Calculated properties

[rev-vdW-DF2] WMoTe₄ (No. 12), +1.5% uniaxial strain along [010]: longest distance from W to its first shell of neighbours = 2.744 Å, mean transverse strain = -0.327 %
[SevenNet-0 (machine-learned potential)] PbTiO₃ (No. 38): formation energy = -2.35 eV per atom [measured: PbTiO3 (macedonite, P4mm): formation enthalpy -1198.7 kJ/mol (298.15 K)]
[PET-MAD-S 1.6 (machine-learned potential)] NaCdP (No. 186): volume = 25.3 Å³ per atom
[PBE+D3(BJ)] Ga₄Te₃Se (No. 156), +0.75% biaxial strain in the (0001) plane (remark: doubtful: the gap is so narrow that the bands may be inverted): hole mass (harmonic mean over directions) = 0.135 m_e
[PBE] TeSO₆ (No. 148), at 1.5 GPa: calculated smallest direct gap = 1.597 eV
[PBEsol] BPO₄ (No. 152), at 15 GPa: volume = 8.5 Å³ per atom [measured: BPO4 (P3121) at ambient pressure: volume 9.48 Å³/atom (diffraction)]
[PBE] ZnSnPbCl₆ (No. 149), on the lattice of CdSnPbCl6 (remark: doubtful): hole mass (harmonic mean over directions) = 0.734 m_e
[r2SCAN+rVV10] HfNbCN (No. 160), on the lattice of HfWCN: density of states within about 0.2 eV of the Fermi level = 0.309 states/eV per atom, mean Fermi velocity = 7.056 10⁵ m/s
[LDA] K₂LiVS₄ (No. 70), +2% biaxial strain in the (001) plane: volume = 23.8 Å³ per atom
[PET-OMat-S (machine-learned potential)] ZrSi₃O₈ (No. 5), +1.5% shear strain between [010] and [100]: energy relative to the unstrained cell = 0.437 meV/atom, shear stress = 0.436 GPa
[PBE] KSn₃P₃ (No. 62), -3.6% uniaxial strain along [010]: hole mass (harmonic mean over directions) = 0.713 m_e, uniaxial stress, positive in tension = -2.511 GPa
[PBE] gahnite (ZnAl₂O₄), +1.5% biaxial strain in the (001) plane: lowest optical phonon at the zone centre (negative if imaginary) = 179.6 cm⁻¹, mean electronic relative permittivity = 3.479, long-wavelength refractive index (mean over directions) = 1.865, birefringence (extraordinary less ordinary index) = -0.013 [measured: unstrained ZnAl2O4 (spinel, Fd-3m): refractive index 1.805 (at 589 nm)]
[SevenNet-l3i5 (machine-learned potential)] PdIr₃GeSi₃ (No. 6): shear modulus (Hill average) = 42.87 GPa, Young's modulus (Hill average) = 118.3 GPa
[SevenNet-0+D3(BJ) (machine-learned potential)] CsLiS₂ (No. 156): formation energy = -0.86 eV per atom
[MACE-MPA-0 (machine-learned potential)] GeSi4C4Sn (P3m1), +1% biaxial strain in the (10-10) plane: volume = 13.6 Å³ per atom
[PBE] Al2O3 (R3m), +0.75% uniaxial strain along [11-20]: energy relative to the unstrained cell = 0.345 meV/atom, uniaxial stress, positive in tension = 1.754 GPa
[WC] YIn₂N₃ (No. 164) (remark: without LO-TO splitting): highest zone-center phonon frequency = 564 cm⁻¹
[PBE] ScZn₂Se₃F (No. 187), at 8 GPa: volume = 16.5 Å³ per atom
[MACE-MPA-0 (machine-learned potential)] Na6PbO5 (I4mm): formation energy = -1.40 eV per atom
[PBEsol] In2GaAl2N5 (R3m), +2.4% biaxial strain in the (0001) plane: volume = 13.0 Å³ per atom
[r2SCAN+D3(BJ)] cubic CsCdCl3 (Pm-3m), -1.5% biaxial strain in the (001) plane: volume = 28.1 Å³ per atom [measured: unstrained CsCdCl3 (Pm-3m): volume 28.12 Å³/atom (diffraction)]
[PBEsol] Ga3AlN4 (Amm2), +2% uniaxial strain along [010]: lattice constant a = 3.166 Å, lattice constant b = 6.445 Å, lattice constant c = 8.817 Å, density = 5.393 g/cm³, mean distance to the nearest neighbour = 1.926 Å, shortest distance from Al to its first shell of neighbours = 1.908 Å
[PBE+D3(BJ)] AlB₅As₆ (No. 38): volume = 18.5 Å³ per atom
[PET-OMat-S (machine-learned potential)] famatinite Cu3SbS4 (I-42m), -1.5% biaxial strain in the (100) plane: energy relative to the unstrained cell = 2.028 meV/atom, mean in-plane stress, positive in tension = -1.085 GPa
[LDA] CrCS (No. 31), +1.6% biaxial strain in the (001) plane, other dimensions held: density of states within about 0.2 eV of the Fermi level = 0.662 states/eV per atom, energy relative to the unstrained cell = 6.013 meV/atom, mean in-plane stress, positive in tension = 5.413 GPa
[PBEsol] Mg₂Hg₃Te₅ (No. 44), +1.5% shear strain between [100] and [010]: hole mass (harmonic mean over directions) = 0.104 m_e, energy relative to the unstrained cell = 0.183 meV/atom, shear stress = 0.115 GPa
[PBEsol] Pb₂TiTaO₆ (No. 123), -0.5% uniaxial strain along [100] (remark: doubtful): net magnetic moment = 0.05 μB per atom
[GW (G₀W₀@PBEsol)] 3R-WS₂, -4.5% biaxial strain in the (0001) plane, other dimensions held: calculated smallest direct gap = 2.484 eV [measured: unstrained WS2 (3R, R3m): smallest direct gap 2.06 eV (77 K, A exciton transition energy, exciton binding not added)]
[GW (G₀W₀@PBE)] Ge₂SSe (No. 11): calculated smallest direct gap = 1.411 eV [measured: Ge2SSe (alloy, Pnma): smallest direct gap 1.38 eV (polarised absorption and photoreflectance)]
[PBE+D3(BJ)] CuBr-IV (P4/nmm), +0.75% biaxial strain in the (001) plane: lattice constant a = 3.825 Å, longest distance from Cu to its first shell of neighbours = 2.704 Å
[PBEsol] La2TiBiO6 (P4/mmm) (remark: doubtful): density of states within about 0.2 eV of the Fermi level = 0.493 states/eV per atom
[PBEsol] pyrochlore Cd₂Sb₂O₇: calculated band gap = 0.34 eV